First-principles data

Compound; Symmetry; System; Method; Result; experimental value
monoclinic BaSc4Si5O17 (001); P21/m; top layer 2 O, then Ba (out of BaO2), 2 O, 2 Si, Sc2O2, 2 O, 2 O (out of BaO2) and Si, from the bulk band edges; HSE06; ionization energy 8.21 eV; -
monoclinic strontium copper zinc oxide (Sr9Cu2Zn4O14); C2/m; -; r²SCAN; volume 15.4 Å³ per atom; volume 15.44 Å³/atom (diffraction)
chalcopyrite InGaP2; -; phosphorus vacancy (VP); r²SCAN with HSE06 band edges; emission width at 300 K (hole capture at charge 0) 0.35 eV; -
rhombohedral barium arsenate (Ba3(AsO4)2); R-3m; barium vacancy (VBa), Wyckoff 6c, x = 0, y = 0, z = 0.21, in the chemical potential limit that most favors the defect; r²SCAN with HSE06 band edges; "formation energy with Fermi level at valence band top (charge +1) 2.66 eV; formation energy with Fermi level at valence band top (charge -1) 3.94 eV; formation energy with Fermi level at valence band top (charge -2) 5.62 eV"; -